First-principles data

We ran DD-RSH-CAM on a neutral vacant Al site in GaAlS3 (gallium aluminum sulfide) in Cmc21 (supercell size: 30 atoms) and found that its theoretical largest eigenvalue gap in the neighborhood of the Fermi level is 2.423 eV, its theoretical ε(lowest unoccupied) − ε(highest occupied) is 0.735 eV, its net spin magnetic moment per cell is 3 μB and its max. atomic spin moment ms is 0.579 μB. We ran DFT-HSE06 on Se substituting for S (site 2 of 2) in Ag2Al2S3Te in C2 (16.7% Se) and found that its theoretical largest eigenvalue gap in the neighborhood of the Fermi level is 2.497 eV and its theoretical ε(lowest unoccupied) − ε(highest occupied) is 2.497 eV. We ran HISS on a neutral vacant S site (next to 2 Sn and 1 Th) in Rb2ThSnS4 (rubidium thorium tin sulfide) in P2/m (supercell size: 32 atoms) (remark: doubtful) and found that its theoretical largest eigenvalue gap in the neighborhood of the Fermi level is 1.046 eV. When a neutral Te self-interstitial in O6 Ru1 Sr1 Te1 in P312 (supercell size: 27 atoms) is calculated with HSE12, the theoretical largest eigenvalue gap in the neighborhood of the Fermi level is 1.629 eV, the theoretical ε(lowest unoccupied) − ε(highest occupied) is 1.629 eV, the net spin magnetic moment per cell is 4 μB and the max. atomic spin moment ms is 1.311 μB. When undoped InS (orthorhombic, Pnnm) is measured, the band gap is 1.9 eV. When Pb substituting for In in InS in Pnnm (1 in 16) is calculated with r2SCAN+rVV10, the theoretical largest eigenvalue gap in the neighborhood of the Fermi level is 0.425 eV and the theoretical ε(lowest unoccupied) − ε(highest occupied) is 0.000 eV. When Sn on the Cu site (site 1 of 2) in Cu3 P1 S4 in Pmn21 (1-in-12 replacement) is calculated with vdW-DF-C09, the theoretical largest eigenvalue gap in the neighborhood of the Fermi level is 0.856 eV and the theoretical ε(lowest unoccupied) − ε(highest occupied) is 0.000 eV. When Fe on the In site in La3InO6 (lanthanum indium oxide) in Cmc21 (1-in-4 replacement) is calculated with DD-PBE0, the theoretical largest eigenvalue gap in the neighborhood of the Fermi level is 4.821 eV, the theoretical ε(lowest unoccupied) − ε(highest occupied) is 4.821 eV, the net spin magnetic moment per cell is 5 μB and the max. atomic spin moment ms is 3.912 μB. When MgMoF5 (magnesium molybdenum fluoride) in C2/c is calculated with DFT-HSE06 (remark: not the ground state), the theoretical largest eigenvalue gap in the neighborhood of the Fermi level is 3.460 eV, the theoretical ε(lowest unoccupied) − ε(highest occupied) is 3.460 eV and the max. atomic spin moment ms is 1.972 μB. We ran DFT-PBEsol on GdCuOSe in P4/nmm and found that its theoretical largest eigenvalue gap in the neighborhood of the Fermi level is 1.066 eV and its theoretical ε(lowest unoccupied) − ε(highest occupied) is 1.066 eV. In the lab, undoped AgAlS2 (chalcopyrite, I-42d) shows a band gap of 3.13 eV. When Na on the Al site in chalcopyrite AgAlS2 (1-in-8 replacement) is calculated with DFT-PBEsol (remark: doubtful: the moment doesn't fit the electron count, so bands are partly filled on this k-mesh), the theoretical largest eigenvalue gap in the neighborhood of the Fermi level is 1.692 eV and the theoretical ε(lowest unoccupied) − ε(highest occupied) is 0.000 eV. When Fe on the W site in scheelite CaWO4 (with 25% iron) is calculated with mBEEF, the theoretical largest eigenvalue gap in the neighborhood of the Fermi level is 1.614 eV and the theoretical ε(lowest unoccupied) − ε(highest occupied) is 1.614 eV. When undoped Bi2Se2Te (alloy, R-3m) is measured, the band gap is 0.25 eV (ARPES at 10-80 K). When Mo on the Bi site in skippenite (Bi2Se2Te) (1-in-14 replacement) is calculated with DFT (LDA) (remark: doubtful), the theoretical largest eigenvalue gap in the neighborhood of the Fermi level is 0.216 eV. When neutral O at an interstitial site in Ge1 N2 Sr1 in P21/c (supercell size: 32 atoms) is calculated with DFT (LDA), the theoretical largest eigenvalue gap in the neighborhood of the Fermi level is 2.372 eV and the theoretical ε(lowest unoccupied) − ε(highest occupied) is 2.372 eV. When a neutral vacant Te site (5-fold site) in CsLaCdTe3 (cesium lanthanum cadmium telluride) in Cmcm (supercell size: 36 atoms) is calculated with DFT-HSE06, the theoretical largest eigenvalue gap in the neighborhood of the Fermi level is 1.976 eV and the theoretical ε(lowest unoccupied) − ε(highest occupied) is 1.976 eV. We ran DFT-r2SCAN on neutral antisite Se on the Ge sublattice in Ga2 Ge1 Na2 Se6 in Fdd2 (supercell size: 44 atoms) and found that its theoretical largest eigenvalue gap in the neighborhood of the Fermi level is 1.620 eV and its theoretical ε(lowest unoccupied) − ε(highest occupied) is 1.620 eV. When a neutral Cu vacancy in Na2CuAs in Cmcm (32-atom cell) is calculated with DD-RSH-CAM (remark: doubtful: a missing or small moment may come from starting with too little spin, or none), the theoretical largest eigenvalue gap in the neighborhood of the Fermi level is 0.965 eV, the net spin magnetic moment per cell is 0.000 μB and the max. atomic spin moment ms is 0.000 μB. We ran DFT-r2SCAN on C1 Cs6 P5 Pt3 in P1 (mid pair) and found that its theoretical largest eigenvalue gap in the neighborhood of the Fermi level is 0.797 eV and its theoretical ε(lowest unoccupied) − ε(highest occupied) is 0.797 eV. When In2GaAl3As6 (indium gallium aluminum arsenide) in P1 is calculated with MN12-SX, the theoretical largest eigenvalue gap in the neighborhood of the Fermi level is 1.388 eV and the theoretical ε(lowest unoccupied) − ε(highest occupied) is 1.388 eV. We ran r2SCANh on SnPtS4 in P-3m1 and found that its theoretical largest eigenvalue gap in the neighborhood of the Fermi level is 1.200 eV and its theoretical ε(lowest unoccupied) − ε(highest occupied) is 1.200 eV. When Ge on the Si site in Cu2 Hg1 S3 Si1 Te1 in Cm (1-in-4 replacement) is calculated with HSE12s, the theoretical largest eigenvalue gap in the neighborhood of the Fermi level is 1.297 eV and the theoretical ε(lowest unoccupied) − ε(highest occupied) is 1.297 eV. We ran HSE06+SOC on Ga7Te10 in R32 and found that its theoretical largest eigenvalue gap in the neighborhood of the Fermi level is 1.491 eV and its theoretical ε(lowest unoccupied) − ε(highest occupied) is 1.491 eV. We ran DFT-r2SCAN on C1 N5 O2 Rb1 in P1 and found that its theoretical largest eigenvalue gap in the neighborhood of the Fermi level is 3.250 eV and its theoretical ε(lowest unoccupied) − ε(highest occupied) is 3.250 eV. When Li3UO4 (lithium uranium oxide) in I4/mmm is calculated with r2SCAN0 (remark: doubtful), the theoretical largest eigenvalue gap in the neighborhood of the Fermi level is 4.790 eV. When a neutral Cu interstitial in Ge8SSe7 in Cm (32-atom cell) is calculated with DFT-HSE06, the theoretical largest eigenvalue gap in the neighborhood of the Fermi level is 0.955 eV and the theoretical ε(lowest unoccupied) − ε(highest occupied) is 0.000 eV.